Simulation summary

ordered Hf0.25Ti0.75Si (#6) was studied in DFT (PBEsol), where its unit cell dimension a equals 5.035 angstrom, its b-axis lattice constant equals 3.653 angstrom, its lattice parameter c equals 6.567 angstrom and its conventional-cell β equals 90.54 degrees. A two-dimensional (2D) nanosheet of 1T-HfSe2 (#164) (1-layer slab) was studied in DFT (LDA), where its theoretical smallest valence-to-conduction band gap at the same k-point equals 1.414 eV. Experimentally, bulk HfSe2 (1T, P-3m1) has a smallest direct gap of 2.02 eV (reflectivity). A (0001) thin film of ScCd3 (ca. 10 Å thick) was studied in DFT (PBEsol), where its E_vac − EF equals 4.0 eV. The (100) surface of FeB-type HfSi (Pnma) (6.8 Å film) was studied in DFT (LDA) (remark: doubtful: it includes the strain energy of another functional's geometry), where its surface energy per unit area equals 2.8 J m-2. Within DFT (PBEsol), ordered CdAs1.5P0.5 (#5) is found to have a formation energy from the elements of -0.1 eV/atom. Within PBE+D3(BJ), a two-dimensional (2D) nanosheet of Zr3TaSe8 (#10) (1-layer slab) is found to have a formation energy from the elements of -1.1 eV/atom. MgCuSe2 (#31) was studied in PET-MAD-S 1.6 (machine-learned potential), where its volume equals 23 Å3/atom. Within DFT (PBEsol), a neutral Zr monovacancy in Zr2N2S (#194) (40 atoms/cell) (remark: doubtful) is found to have a total magnetic moment per cell of 1.922 μ_B. NbSTe (#160) was studied in rev-vdW-DF2, where its volume equals 24 Å3/atom. Within DFT (LDA), MgCd2SeTe2 (#156) is found to have a theoretical max. energy gap near EF of 0.637 eV and a theoretical HOMO-LUMO gap of 0.637 eV. Within PBE+D4, the neutral N self-interstitial in 3C-AlN (54-atom host supercell, Al-rich regime) (remark: doubtful: it includes the strain energy of another functional's geometry) is found to have a defect formation enthalpy ΔHf of 7.7 eV. Within DFT (PBEsol), a neutral Pd-on-Co antisite in CoPd (#166) (32 atoms/cell) is found to have a DOS near EF (about ±0.4 eV) of 1.176 states/eV per atom, a spin polarization around the Fermi energy of -68.14 %, a total magnetic moment per cell of 32.68 μ_B and a largest atomic spin magnetic moment of 1.892 μ_B. Mn9Cu3CN2 (#164) was studied in DFT (PBE), where its DOS near EF (about ±0.4 eV) equals 1.023 states/eV per atom, its spin polarization around the Fermi energy equals -8.05 % and its largest atomic spin magnetic moment equals 1.867 μ_B. The (110) surface plane of NaCl-type CeS (4.0 Å thick) was studied in DFT (r2SCAN), where its E_vac − EF equals 2.5 eV. As measured, CeS (phase not stated) has a work function of 3.95 eV (1700 K, thermionic emission). Within DFT (r2SCAN), the (110) surface plane of B1 BaSe (9.3 Å thick) is found to have a conduction band minimum below the vacuum level of 1.8 eV. As measured, BaSe (cubic, Fm-3m) has an electron affinity of 0.95 eV (298 K). Within DFT (r2SCAN), tarbuttite (HZn2PO5) is found to have a unit cell dimension a of 5.534 angstrom, a b-axis lattice constant of 5.688 angstrom, a lattice parameter c of 6.478 angstrom, a crystal density of 4.154 g/cm³, a ⟨dNN⟩ of 1.510 angstrom and an average nearest-neighbor distance around P (CN = 4) of 1.542 angstrom. When it is measured, a = 5.554, b = 5.699, c = 6.473 Å (powder X-ray diffraction, on the paper's own axes) and the density is 4.15 g/cm³ (tarbuttite). The (001) surface plane of B27 TiSi (7.4 Å thick) was studied in DFT (PBEsol), where its E_vac − EF equals 4.1 eV. Within r²SCAN+D3(BJ), a Bi atom occupying a Te lattice site (site 2 of 3) in ordered PtTe1.75S0.25 (#143) (substituted fraction x = 1/21) is found to have a unit cell dimension a of 7.979 angstrom, a lattice parameter c of 5.268 angstrom, a mean dopant–neighbour distance over the 3 closest atoms of 2.758 angstrom and a relative change in volume per atom of 0.288 %. Within hybrid DFT (HSE06), a (001) thin film of CaO (ca. 14 Å thick) is found to have a conduction band minimum below the vacuum level of 1.1 eV. Within PET-MAD-S 1.6 (machine-learned potential), the (11-20) surface plane of α-Hf (8.0 Å thick) is found to have a surface energy per unit area of 2.1 J m-2. The (100) surface plane of MnFeNi2 (#119) (5.3 Å thick) was studied in DFT (PBE), where its ⟨dNN⟩ equals 2.461 angstrom, its film thickness (nucleus to nucleus) equals 3.699 angstrom and its closest atom–atom distance equals 2.419 angstrom. An Al atom occupying a Zn lattice site in Mg2ZnO3 (#10) (substituted fraction x = 1/8) was studied in DFT (PBEsol), where its theoretical max. energy gap near EF equals 2.523 eV and its theoretical HOMO-LUMO gap equals 0.000 eV. Within DFT (r2SCAN), a neutral Ge-on-Hf antisite in Hf2ZrGeO8 (#10) (24 atoms/cell) is found to have an average outward breathing displacement of the defect's nearest neighbours of -0.119 angstrom and a largest displacement of a host atom of 0.135 angstrom. A neutral O monovacancy (site 1 of 2) in ordered Ge0.5Si0.5O2 (#20) (24 atoms/cell) was studied in HSE06@PBE, where its theoretical max. energy gap near EF equals 5.995 eV and its theoretical HOMO-LUMO gap equals 5.995 eV.